First-principles data

Crystal & Symmetry & Case & Theory & Result & observed \\
\hline
CuBi & P63/mmc & - & PBE & density of states within about 0.2 eV of the Fermi level 0.418 states/eV per atom; mean Fermi velocity 8.597 10⁵ m/s & - \\
NiPtGeSi & Pm & +1.2% biaxial strain in the (001) plane & PBE & lattice constant a 5.542 Å; lattice constant b 3.597 Å; lattice constant c 5.920 Å; density 9.976 g/cm³; mean distance to the nearest neighbour 2.389 Å; shortest distance from Pt to its first shell of neighbours 2.447 Å & - \\
cubic barium fluoride & Fm$\bar{3}$m & - & MACE-MPA-0 (machine-learned potential) & lowest optical phonon at the zone centre (negative if imaginary) 162.9 cm⁻¹ & - \\
MoTiSe$_{3}$Te & P3m1 & - & PBE+D3(BJ) & density 6.621 g/cm³; mean distance to the nearest neighbour 2.573 Å; lattice constant a 3.416 Å; lattice constant c 12.62 Å; mean distance from the Ti site to its 6 nearest neighbours 2.551 Å & - \\
SnS2 & P6222 & - & HSE06@PBE & calculated smallest direct gap 1.869 eV & SnS2 (P-3m1): smallest direct gap = 2.88 eV (optical measurement) \\
Ca4CI4 & I4/mmm & - & r²SCAN & volume 30 Å³/atom & - \\
Al$_{2}$BiLuO$_{6}$ & R3 & - & MACE-MPA-0 (machine-learned potential) & formation energy -2.8 eV/atom & - \\
NbCrZrN$_{3}$ & Imm2 & at 16 GPa & PBEsol & volume 10 Å³/atom & - \\
LuCs$_{3}$F$_{3}$Br$_{3}$ & R3m & at 1 GPa & HSE06@PBE & calculated smallest direct gap 5.451 eV & - \\
PZO & Amm2 & +1% biaxial strain in the (010) plane & LDA & energy relative to the unstrained cell 1.978 meV/atom; mean in-plane stress, positive in tension 2.225 GPa & - \\
Ge$_{2}$TeSe & - & 2D sheet, +2% uniaxial strain along a shortest lattice vector, other dimensions held & RPBE & hole mass (harmonic mean over directions) 0.278 m_e & - \\
manganese disulfide & Pa$\bar{3}$ & - & PBEsol & density of states within about 0.4 eV of the Fermi level 0.636 states/eV per atom; spin polarisation near the Fermi level -94.63 %; largest spin moment on one atom 1.097 μB & MnS2 (pyrite, Pa-3): ordered moment = 5 μB (for Mn) \\
PdPtMg$_{2}$ & Fm$\bar{3}$m & +0.5% uniaxial strain along [111] & r²SCAN & lattice constant a 6.290 Å; density 9.346 g/cm³; mean distance to the nearest neighbour 2.720 Å; shortest distance from Pt to its first shell of neighbours 2.720 Å; longest distance from Pt to its first shell of neighbours 2.734 Å; mean transverse strain -0.120 % & - \\
In$_{2}$Sc$_{3}$N$_{5}$ & R$\bar{3}$m & -2.4% biaxial strain in the (0001) plane & PBEsol & hole mass (harmonic mean over directions) 0.401 m_e; energy relative to the unstrained cell 20.55 meV/atom; mean in-plane stress, positive in tension -11.87 GPa & - \\
Ni4GeSi & Pmn21 & +2% uniaxial strain along [010] & PET-MAD-S 1.6 (machine-learned potential) & volume 11 Å³/atom & - \\
AgRb$_{5}$Te$_{3}$ & P$\bar{6}$2m & - & r²SCAN & volume 49 Å³/atom & - \\
CoMnHf$_{2}$ & P4/mmm & P4/mmm order with 67% unlike pairs & PBEsol & lattice constant a 3.087 Å; lattice constant c 6.274 Å; density 13.08 g/cm³; mean distance to the nearest neighbour 2.688 Å & - \\
NbVO$_{4}$ & Pmmm & +1.5% biaxial strain in the (001) plane, other dimensions held & PBE & net magnetic moment 0.3 μB/atom & - \\
SnSi$_{2}$C$_{3}$ & I$\bar{4}$m2 & - & PBEsol & hole mass (harmonic mean over directions) 0.436 m_e & - \\
SnMg$_{2}$GeO$_{6}$ & R3 & - & revPBE+D3(BJ) & volume 11 Å³/atom & - \\
Ti$_{3}$HfO$_{8}$ & P2/m & - & PBE & lattice constant a 4.692 Å; lattice constant b 3.048 Å; lattice constant c 9.391 Å; density 5.565 g/cm³; mean distance to the nearest neighbour 1.990 Å; β of the conventional cell 90.15 ° & - \\
perovskite-type Rh$_{3}$YB & Pm$\bar{3}$m & - & PBE & volume 15 Å³/atom & volume = 14.44 Å³/atom (diffraction) \\
AlB$_{5}$P$_{6}$ & Amm2 & - & PBE+D3(BJ) & volume 16 Å³/atom & - \\
MnCo2Ge & Fm-3m & - & PBEsol & density of states within about 0.2 eV of the Fermi level 0.318 states/eV per atom; mean Fermi velocity 5.073 10⁵ m/s; spin polarisation near the Fermi level 97.49 %; largest spin moment on one atom 2.903 μB & ordered moment = 3.25 μB (for Mn, XMCD) \\
SnSi$_{4}$C$_{5}$ & I$\bar{4}$m2 & - & PBEsol & lattice constant a 3.169 Å; lattice constant c 22.55 Å; density 4.270 g/cm³; mean distance to the nearest neighbour 1.922 Å & - \\
GeSi$_{7}$ & Pmm2 & - & LDA & lowest optical phonon at the zone centre (negative if imaginary) 108.7 cm⁻¹ & - \\
GeSiCSn & R3m & - & rev-vdW-DF2 & volume 18 Å³/atom & - \\
indium suboxide & Pn$\bar{3}$m & - & PBE & density 6.069 g/cm³; mean distance to the nearest neighbour 2.218 Å; lattice constant a 5.123 Å; mean distance from the In site to its 2 nearest neighbours 2.218 Å & In2O (phase not stated): density = 6.99 g/cm³ \\
CaCu5-type SrCu5 & P6/mmm & - & r²SCAN & lowest optical phonon at the zone centre (negative if imaginary) 82.28 cm⁻¹ & - \\
Ga2AlAs3 & P3m1 & +2% uniaxial strain along [11-20], other dimensions held & MACE-MPA-0 (machine-learned potential) & energy relative to the unstrained cell 3.547 meV/atom; uniaxial stress, positive in tension 2.351 GPa & - \\
Zn$_{5}$Mg$_{3}$O$_{8}$ & Pm & -1% biaxial strain in the (001) plane & PBE & calculated band gap 1.5 eV & - \\
Ba2LaTaO6 & R-3 & -1.5% uniaxial strain along [0001] & PBE & energy relative to the unstrained cell 1.583 meV/atom; uniaxial stress, positive in tension -1.951 GPa & - \\